First-principles data

Within r2SCAN, orthorhombic AlCaMg (No. 63) is found to have an E$_{form}$ of -0.21 eV/atom.
cubic CaF$_6$RbY (No. 216) was studied in r2SCAN, where its E$_{form}$ equals -4.01 eV/atom.
orthorhombic O$_6$ThU$_2$ (No. 71) was studied in r2SCAN, where its E$_{form}$ equals -3.84 eV/atom.
monoclinic Pb$_6$PdTl (No. 8) was studied in r2SCAN, where its E$_{form}$ equals -0.07 eV/atom.
monoclinic LaNiYZn$_3$ (No. 8) was studied in PBE, where its E$_{form}$ equals -0.36 eV/atom.
tetragonal Cs$_2$GeMg$_4$Sb$_2$ (No. 139) was studied in r2SCAN, where its E$_{form}$ equals -0.59 eV/atom.
tetragonal AlNaTe$_2$ (No. 140) was studied in r2SCAN, where its E$_{form}$ equals -0.83 eV/atom.
monoclinic Mn$_2$O$_{12}$Y$_5$ (No. 12) was studied in PBE, where its E$_{form}$ equals -2.94 eV/atom.
Within r2SCAN, tetragonal AlGeNa (No. 129) is found to have an E$_{form}$ of -0.26 eV/atom.
monoclinic CaF$_7$Ir (No. 12) was studied in PBE, where its E$_{form}$ equals -2.27 eV/atom.
Within r2SCAN, monoclinic FeSe$_4$V$_2$ (No. 12) is found to have an E$_{form}$ of -0.80 eV/atom.
Cs2CeI4Cl2 (I4/mmm) was studied in r²SCAN+rVV10, where its E$_{form}$ equals -1.85 eV/atom.
alpha-H$_2$Mg (No. 136) was studied in r2SCAN, where its E$_{form}$ equals -0.27 eV/atom. In the lab, it shows a formation enthalpy of -75.3 kJ/mol (298.15 K).
Within r²SCAN+rVV10, TlNbO4 (P2/c) is found to have an E$_{form}$ of -2.09 eV/atom.
orthorhombic O$_5$V$_3$ (No. 63) was studied in r²SCAN+U, where its E$_{form}$ equals -2.51 eV/atom. In experiments on O5V3 (P2/c), the formation enthalpy is -465 kcal/mol (298 K).
LiGdSn2 (Cmcm) was studied in PBE, where its E$_{form}$ equals -0.50 eV/atom.
Within r2SCAN, BiSr2H (P4/mmm) is found to have an E$_{form}$ of -0.89 eV/atom.
SmBiPo (P4/nmm) was studied in r²SCAN+rVV10, where its E$_{form}$ equals -0.77 eV/atom.
Within r2SCAN, tetragonal Be$_2$CaN$_2$ (No. 140) is found to have an E$_{form}$ of -1.25 eV/atom.
Within PBE, orthorhombic Cs$_2$FeMg$_2$Te$_4$ (No. 72) is found to have an E$_{form}$ of -0.77 eV/atom.
tetragonal EuGa$_4$ (No. 139) was studied in r2SCAN, where its E$_{form}$ equals -0.50 eV/atom.
Within r2SCAN, tetragonal Ba$_4$ClF$_4$I$_3$ (No. 99) is found to have an E$_{form}$ of -3.29 eV/atom.
Within r2SCAN, orthorhombic Mn$_3$Sn (No. 63) is found to have an E$_{form}$ of -0.04 eV/atom.
orthorhombic BaBr$_3$Cs (No. 62) was studied in r2SCAN, where its E$_{form}$ equals -2.34 eV/atom.
monoclinic Fe$_4$K$_3$S$_8$ (No. 5) was studied in r2SCAN, where its E$_{form}$ equals -0.88 eV/atom.
Within PBE, orthorhombic FeSiTi (No. 46) is found to have an E$_{form}$ of -0.74 eV/atom.
Within PBE, CeScSi (I4/mmm) is found to have an E$_{form}$ of -0.54 eV/atom.
tetragonal Cl$_2$Cu (No. 88) was studied in r²SCAN+rVV10, where its E$_{form}$ equals -0.78 eV/atom. Measurements on Cl2Cu (C2/m) find a formation enthalpy of -220.1 kJ/mol (298 K).
triclinic MnO$_3$V (No. 2) was studied in r2SCAN, where its E$_{form}$ equals -2.40 eV/atom.
orthorhombic H$_2$P$_2$Si (No. 43) was studied in r2SCAN, where its E$_{form}$ equals -0.07 eV/atom.
Within r2SCAN, K3O(NO2) (I4cm) is found to have an E$_{form}$ of -1.07 eV/atom.
ilmenite CdTiO3 (R-3) was studied in PBE, where its E$_{form}$ equals -2.27 eV/atom. Experimentally, it has a formation enthalpy of -2.551 eV/atom (298 K, Barin's thermochemical tables).